{"compound": "Lu₄PN₃", "space_group": "No. 221", "method": "PET-MAD-S 1.6 (machine-learned potential)", "polycrystalline shear modulus in the Voigt-Reuss-Hill approximation [GPa]": 127.2, "Young's modulus (Voigt–Reuss–Hill average) [GPa]": 293.2, "C11 [GPa]": 333.0, "C12 [GPa]": 44.67, "C44 [GPa]": 117.0, "Poisson's ratio (Hill)": 0.153}
{"compound": "SnCd6SeTe6", "space_group": "Cm", "method": "PET-OMAD-S (machine-learned potential)", "remark": "doubtful", "polycrystalline shear modulus in the Voigt-Reuss-Hill approximation [GPa]": 21.93, "Young's modulus (Voigt–Reuss–Hill average) [GPa]": 57.73, "Poisson's ratio (Hill)": 0.316, "isotropic aggregate V_P [km/s]": 3.353, "polycrystalline shear wave velocity [km/s]": 1.738, "Debye temperature from elastic constants [K]": 193.6}
{"compound": "Hf₂GeSiO₈", "space_group": "No. 82", "method": "MACE-MPA-0 (machine-learned potential)", "polycrystalline shear modulus in the Voigt-Reuss-Hill approximation [GPa]": 96.47, "Young's modulus (Voigt–Reuss–Hill average) [GPa]": 252.9, "C11 [GPa]": 411.3, "C12 [GPa]": 168.2, "C13 [GPa]": 140.2, "C33 [GPa]": 312.0}
{"compound": "ilmenite-type magnesium metagermanate", "method": "PBE", "polycrystalline shear modulus in the Voigt-Reuss-Hill approximation [GPa]": 92.21, "Young's modulus (Voigt–Reuss–Hill average) [GPa]": 232.9, "C11 [GPa]": 333.9, "C12 [GPa]": 127.5, "C13 [GPa]": 73.12}
{"compound": "SC16 aluminium arsenide", "method": "PET-OMAD-S (machine-learned potential)", "polycrystalline shear modulus in the Voigt-Reuss-Hill approximation [GPa]": 38.28, "Young's modulus (Voigt–Reuss–Hill average) [GPa]": 96.40, "C11 [GPa]": 113.7, "C12 [GPa]": 43.26, "C44 [GPa]": 40.46, "Poisson's ratio (Hill)": 0.259, "lab value": "AlAs (F-43m): shear modulus = 44 GPa, Young's modulus = 116 GPa; AlAs (zincblende, F-43m): Poisson's ratio = 0.26"}
{"compound": "HfZrTiN₃", "space_group": "No. 156", "method": "PET-OMat-S (machine-learned potential)", "polycrystalline shear modulus in the Voigt-Reuss-Hill approximation [GPa]": 143.6, "Young's modulus (Voigt–Reuss–Hill average) [GPa]": 360.1, "C11 [GPa]": 420.9, "C12 [GPa]": 138.8, "C13 [GPa]": 167.5, "C33 [GPa]": 404.4}
{"compound": "bcc elemental chromium", "method": "MEAM (force field)", "polycrystalline shear modulus in the Voigt-Reuss-Hill approximation [GPa]": 124.3, "Young's modulus (Voigt–Reuss–Hill average) [GPa]": 306.6, "C11 [GPa]": 344.1, "C12 [GPa]": 115.1, "C44 [GPa]": 131.3, "Poisson's ratio (Hill)": 0.233, "lab value": "shear modulus = 115 GPa (293 K, isotropic aggregate), Young's modulus = 279.2 GPa (298 K), C11 = 350 GPa (single crystal, 300 K), C12 = 67.8 GPa (single crystal, 300 K), C44 = 101 GPa (bcc, single crystal, 298 K), Poisson's ratio = 0.21 (bcc)"}
{"compound": "kappa-carbide Co₃AlC", "system": "on the lattice of Co3ZnC", "method": "PBE", "polycrystalline shear modulus in the Voigt-Reuss-Hill approximation [GPa]": 111.4, "Young's modulus (Voigt–Reuss–Hill average) [GPa]": 286.4, "C11 [GPa]": 433.9, "C12 [GPa]": 116.8, "C44 [GPa]": 87.65, "highest spin magnetic moment among all atomic sites [Bohr magnetons]": 0.000}
{"compound": "SnGe3Si", "space_group": "R3m", "method": "PET-MAD-S 1.6 (machine-learned potential)", "polycrystalline shear modulus in the Voigt-Reuss-Hill approximation [GPa]": 34.21, "Young's modulus (Voigt–Reuss–Hill average) [GPa]": 86.49, "C11 [GPa]": 109.9, "C12 [GPa]": 38.90, "C13 [GPa]": 32.04, "C33 [GPa]": 124.5}
{"compound": "Al₃PAs₂", "space_group": "No. 119", "method": "PBE+D3(BJ)", "polycrystalline shear modulus in the Voigt-Reuss-Hill approximation [GPa]": 42.58, "Young's modulus (Voigt–Reuss–Hill average) [GPa]": 108.1, "C11 [GPa]": 144.0, "C12 [GPa]": 31.73, "C13 [GPa]": 59.17}
{"compound": "Al4As3Bi", "space_group": "P3m1", "method": "PBEsol", "remark": "doubtful", "polycrystalline shear modulus in the Voigt-Reuss-Hill approximation [GPa]": 19.98, "Young's modulus (Voigt–Reuss–Hill average) [GPa]": 54.12, "C11 [GPa]": 88.35, "C12 [GPa]": 64.52, "C13 [GPa]": 32.30, "C33 [GPa]": 123.2}
{"compound": "WCoCu", "space_group": "No. 151", "method": "MACE-MPA-0 (machine-learned potential)", "polycrystalline shear modulus in the Voigt-Reuss-Hill approximation [GPa]": 66.31, "Young's modulus (Voigt–Reuss–Hill average) [GPa]": 181.4, "C11 [GPa]": 367.4, "C12 [GPa]": 187.0, "C13 [GPa]": 147.3, "C33 [GPa]": 367.9}
{"compound": "TiNbN₂", "space_group": "No. 10", "method": "PET-OMat-S (machine-learned potential)", "polycrystalline shear modulus in the Voigt-Reuss-Hill approximation [GPa]": 119.5, "Young's modulus (Voigt–Reuss–Hill average) [GPa]": 312.5, "Poisson's ratio (Hill)": 0.307, "isotropic aggregate V_P [km/s]": 7.957, "polycrystalline shear wave velocity [km/s]": 4.197, "Debye temperature from elastic constants [K]": 641.5}
{"compound": "MnCoNi", "space_group": "P3m1", "method": "MEAM (force field)", "polycrystalline shear modulus in the Voigt-Reuss-Hill approximation [GPa]": 69.64, "Young's modulus (Voigt–Reuss–Hill average) [GPa]": 185.2, "C11 [GPa]": 291.1, "C12 [GPa]": 131.8, "C13 [GPa]": 124.8, "C33 [GPa]": 291.1}
{"compound": "GeSSe", "space_group": "No. 156", "method": "optB88-vdW", "polycrystalline shear modulus in the Voigt-Reuss-Hill approximation [GPa]": 20.49, "Young's modulus (Voigt–Reuss–Hill average) [GPa]": 52.13, "C11 [GPa]": 122.6, "C12 [GPa]": 37.85, "C13 [GPa]": 16.70, "C33 [GPa]": 32.70}
{"compound": "CaCNP", "space_group": "R3m", "method": "MACE-MPA-0 (machine-learned potential)", "polycrystalline shear modulus in the Voigt-Reuss-Hill approximation [GPa]": 6.72, "Young's modulus (Voigt–Reuss–Hill average) [GPa]": 19.14, "C11 [GPa]": 50.92, "C12 [GPa]": 25.80, "C13 [GPa]": 39.42, "C33 [GPa]": 99.85}
{"compound": "Al6Te2Se3S", "space_group": "Cm", "method": "PET-OMAD-S+D3(BJ) (machine-learned potential)", "polycrystalline shear modulus in the Voigt-Reuss-Hill approximation [GPa]": 19.33, "Young's modulus (Voigt–Reuss–Hill average) [GPa]": 48.32, "Poisson's ratio (Hill)": 0.250, "isotropic aggregate V_P [km/s]": 3.902, "polycrystalline shear wave velocity [km/s]": 2.252, "Debye temperature from elastic constants [K]": 254.9}
{"compound": "PtPdIn₂", "space_group": "No. 12", "method": "PET-OMAD-S (machine-learned potential)", "polycrystalline shear modulus in the Voigt-Reuss-Hill approximation [GPa]": 26.82, "Young's modulus (Voigt–Reuss–Hill average) [GPa]": 75.19, "Poisson's ratio (Hill)": 0.402, "isotropic aggregate V_P [km/s]": 3.629, "polycrystalline shear wave velocity [km/s]": 1.470, "Debye temperature from elastic constants [K]": 189.9}
{"compound": "ordered Sn₀.₅Ge₀.₅", "space_group": "No. 186", "method": "GFN1-xTB (tight binding)", "polycrystalline shear modulus in the Voigt-Reuss-Hill approximation [GPa]": 23.19, "Young's modulus (Voigt–Reuss–Hill average) [GPa]": 62.19, "total energy with respect to the C2/m structure [meV per atom]": 270.7}
{"compound": "Li₂LuInO₄", "space_group": "No. 119", "method": "SevenNet-l3i5 (machine-learned potential)", "polycrystalline shear modulus in the Voigt-Reuss-Hill approximation [GPa]": 44.66, "Young's modulus (Voigt–Reuss–Hill average) [GPa]": 115.6, "C11 [GPa]": 196.3, "C12 [GPa]": 153.2, "C13 [GPa]": 72.14, "C33 [GPa]": 69.90}
{"compound": "InGa₂Sb₃", "space_group": "No. 156", "method": "r2SCAN", "polycrystalline shear modulus in the Voigt-Reuss-Hill approximation [GPa]": 28.15, "Young's modulus (Voigt–Reuss–Hill average) [GPa]": 70.87, "C11 [GPa]": 89.56, "C12 [GPa]": 30.54, "C13 [GPa]": 25.77, "C33 [GPa]": 97.79}
{"compound": "MnRhAsBi", "space_group": "No. 156", "method": "PET-OMat-S (machine-learned potential)", "polycrystalline shear modulus in the Voigt-Reuss-Hill approximation [GPa]": 24.99, "Young's modulus (Voigt–Reuss–Hill average) [GPa]": 67.28, "C11 [GPa]": 96.74, "C12 [GPa]": 48.65, "C13 [GPa]": 66.98, "C33 [GPa]": 105.8}
{"compound": "CaMgNH", "space_group": "No. 5", "method": "PET-OMat-S (machine-learned potential)", "polycrystalline shear modulus in the Voigt-Reuss-Hill approximation [GPa]": 50.75, "Young's modulus (Voigt–Reuss–Hill average) [GPa]": 122.2, "maximum zone-centre vibrational frequency of the computational cell [cm^-1]": 1022, "relative energy E_rel (reference: I4̄m2 ordering) [meV per atom]": -75.69, "Poisson's ratio (Hill)": 0.204, "isotropic aggregate V_P [km/s]": 7.443}
{"compound": "Si3Se2O4", "space_group": "C2", "method": "MACE-MPA-0 (machine-learned potential)", "polycrystalline shear modulus in the Voigt-Reuss-Hill approximation [GPa]": 29.76, "Young's modulus (Voigt–Reuss–Hill average) [GPa]": 78.07, "Poisson's ratio (Hill)": 0.312, "isotropic aggregate V_P [km/s]": 5.915, "polycrystalline shear wave velocity [km/s]": 3.093, "Debye temperature from elastic constants [K]": 391.9}
{"compound": "NbGe₂ (niobium digermanide)", "space_group": "No. 63", "method": "PET-OMAD-S (machine-learned potential)", "polycrystalline shear modulus in the Voigt-Reuss-Hill approximation [GPa]": 50.48, "Young's modulus (Voigt–Reuss–Hill average) [GPa]": 134.5, "total energy with respect to the Fddd structure [meV per atom]": 143.8, "Poisson's ratio (Hill)": 0.333, "isotropic aggregate V_P [km/s]": 4.979, "polycrystalline shear wave velocity [km/s]": 2.493}
{"compound": "NaLaZr₂O₆", "space_group": "No. 123", "method": "MACE-MPA-0 (machine-learned potential)", "polycrystalline shear modulus in the Voigt-Reuss-Hill approximation [GPa]": 69.29, "Young's modulus (Voigt–Reuss–Hill average) [GPa]": 182.5, "C11 [GPa]": 295.8, "C12 [GPa]": 82.22, "C13 [GPa]": 105.7, "C33 [GPa]": 322.4}
{"compound": "Li₂TaPO₆", "space_group": "No. 146", "method": "CHGNet 0.3.0+D3(BJ) (machine-learned potential)", "polycrystalline shear modulus in the Voigt-Reuss-Hill approximation [GPa]": 45.87, "Young's modulus (Voigt–Reuss–Hill average) [GPa]": 118.5, "C11 [GPa]": 230.6, "C12 [GPa]": 101.8, "C13 [GPa]": 29.73, "C33 [GPa]": 132.2}
{"compound": "PdAuIn₄Sb₄", "space_group": "No. 21", "method": "MACE-MPA-0 (machine-learned potential)", "polycrystalline shear modulus in the Voigt-Reuss-Hill approximation [GPa]": 10.16, "Young's modulus (Voigt–Reuss–Hill average) [GPa]": 28.53, "Poisson's ratio (Hill)": 0.404, "isotropic aggregate V_P [km/s]": 2.798, "polycrystalline shear wave velocity [km/s]": 1.125, "Debye temperature from elastic constants [K]": 128.3}
{"compound": "TaNbP2", "space_group": "P-3m1", "method": "SevenNet-0 (machine-learned potential)", "polycrystalline shear modulus in the Voigt-Reuss-Hill approximation [GPa]": 45.69, "Young's modulus (Voigt–Reuss–Hill average) [GPa]": 125.6, "C11 [GPa]": 206.7, "C12 [GPa]": 116.3, "C13 [GPa]": 166.9, "C33 [GPa]": 246.8}
{"compound": "Co₂Pt₅RuSi₈", "space_group": "No. 8", "method": "MACE-MPA-0 (machine-learned potential)", "polycrystalline shear modulus in the Voigt-Reuss-Hill approximation [GPa]": 77.94, "Young's modulus (Voigt–Reuss–Hill average) [GPa]": 205.7, "Poisson's ratio (Hill)": 0.320, "isotropic aggregate V_P [km/s]": 5.336, "polycrystalline shear wave velocity [km/s]": 2.748, "Debye temperature from elastic constants [K]": 377.7}
{"compound": "HfNbO4", "space_group": "R-3m", "method": "SevenNet-l3i5 (machine-learned potential)", "polycrystalline shear modulus in the Voigt-Reuss-Hill approximation [GPa]": 69.70, "Young's modulus (Voigt–Reuss–Hill average) [GPa]": 191.6, "C11 [GPa]": 352.4, "C12 [GPa]": 176.3, "C13 [GPa]": 227.0, "C33 [GPa]": 317.6}
{"compound": "Cu3Au-type Ni₃Pt", "method": "PET-OMat-S (machine-learned potential)", "polycrystalline shear modulus in the Voigt-Reuss-Hill approximation [GPa]": 89.00, "Young's modulus (Voigt–Reuss–Hill average) [GPa]": 233.5, "C11 [GPa]": 284.3, "C12 [GPa]": 168.1, "C44 [GPa]": 118.5, "Poisson's ratio (Hill)": 0.312}